CsIn9As8Te2 (I-4m2), (001) face / r²SCAN / valence band maximum below the vacuum level 1.83 eV
KY2(CN)(CN2)3 (P2_1/m) / HSE / theoretical VBM–CBM gap 3.45 eV
La8Ru3Si12 (P-6m2) / r²SCAN / formation enthalpy -0.79 eV per atom
Cu2MgSn3S8 (R-3m) / r²SCAN+rVV10 / ρ 4.52 g/cm^3 / energy above the lowest-energy combination of other phases -24 meV per atom / energy of cohesion 3.90 eV per atom [observed: Cu2MgSn3S8 (cubic, Fd-3m): density 4.49 g/cm³ (powder, calculated from X-ray cell)]
Mg3WN4 (Cm) / HSE / theoretical VBM–CBM gap 4.26 eV
Y2Pd6B (R-3m) / r²SCAN / formation enthalpy -0.85 eV per atom
CaMg5Ni2O8 (I4/mmm), (001) face, against: Si / r²SCAN+U+rVV10 (remark: from the mean of two faces 0.6 eV apart) / VBM depth below vacuum (semi-local functional) 4.95 eV / electron affinity Eea calculated with a semilocal XC functional 1.34 eV
NaMg5Nb5O17(SO4) (P1) / r²SCANh / atomic volume 12.8 Å³/atom
IrCuBe4 (F-43m) / r²SCAN / ρ 8.75 g/cm^3 / energy above the lowest-energy combination of other phases 60 meV per atom / energy of cohesion 4.70 eV per atom / density of states at the Fermi energy 0.49 per eV per atom
LaPrNi8Ru2 (Pmmm), interstitial H / r²SCAN (remark: 4f moments left out) / net magnetic moment reduction caused by one added H atom 1.26 μB
Cs3BiO (P31) / HSE / theoretical VBM–CBM gap 1.26 eV
Pb3CdRu4O14 (R-3m), neutral O vacancy / r²SCAN+U / change in total cell magnetization due to one vacancy 2.15 μB
Cs8Zr4Ti6Si6O35Te (P1) / r²SCAN / theoretical VBM–CBM gap 2.88 eV
In2TeS2 (Cm) / r²SCAN+rVV10 / theoretical VBM–CBM gap 0.00 eV
Ag5V2O8 (P1) / r²SCAN / net spin moment 0.00 μB per atom
Zn2Ge2As3P (C2) / HSE / theoretical VBM–CBM gap 1.35 eV
Gd3ZnO (Pm-3m), (100) surface / r²SCAN+rVV10 / specific surface energy 1.15 J m⁻²
W3MoC4 (P-6m2) / GGA-PBEsol / net spin moment 0.00 μB per atom
GdZr6NbO16 (P1) / r²SCAN / ρ 6.03 g/cm^3 / energy above the lowest-energy combination of other phases 38 meV per atom / energy of cohesion 7.37 eV per atom
RbHgF3 (Pnma) / HSE / atomic volume 18.6 Å³/atom [observed: RbHgF3 (Pm-3m): volume 17.86 Å³/atom (diffraction)]
cesium tetrahydridoborate (F-43m) / r²SCAN+rVV10 / formation enthalpy -0.47 eV per atom [observed: CsBH4 (Fm-3m): formation enthalpy -264 kJ/mol, or -0.456 eV/atom (298 K)]
Mg12Zn3InSe16 (R3m), (01-12) surface / r²SCAN / specific surface energy 0.47 J m⁻²
Nb5As6 (P6_3/mmc) / r²SCAN / ρ 7.58 g/cm^3 / energy of cohesion 5.09 eV per atom / density of states at the Fermi energy 0.462 per eV per atom
Hg4Zn3BeSe8 (C2) / r²SCAN+rVV10 / G 22 GPa / modulus of elasticity in tension 58 GPa
CaLu2Hf3N6 (C2/m) / r²SCAN / ρ 11.22 g/cm^3 / energy above the lowest-energy combination of other phases -3 meV per atom / energy of cohesion 6.84 eV per atom / density of states at the Fermi energy 0.17 per eV per atom
elemental barium (Im-3m) / r²SCAN / net spin moment 0.00 μB per atom
sodium tetratitanate (C2/m) / GGA-PBEsol / net spin moment 0.00 μB per atom
Zr3C2Bi3 (C2/m) / r²SCAN / formation enthalpy -0.61 eV per atom
quicksilver (R-3m), (10-11) face / r²SCAN / electron work function 4.09 eV [observed: Hg (solid, R-3m): work function 4.49 eV]
LaYO2(O2) (Cm), N_O / the study of a defect (r²SCAN, along one configuration coordinate) / total Huang-Rhys (HR) factor of the defect centre 16.9 / room-temperature linewidth of the acceptor emission band 0.71 eV
Zn2Ge3O8 (Cmc21), (110) surface / r²SCAN / specific surface energy 1.25 J m⁻²
Ba3Zr2S7 (P2_1/m) / r²SCAN+rVV10 / net spin moment 0.00 μB per atom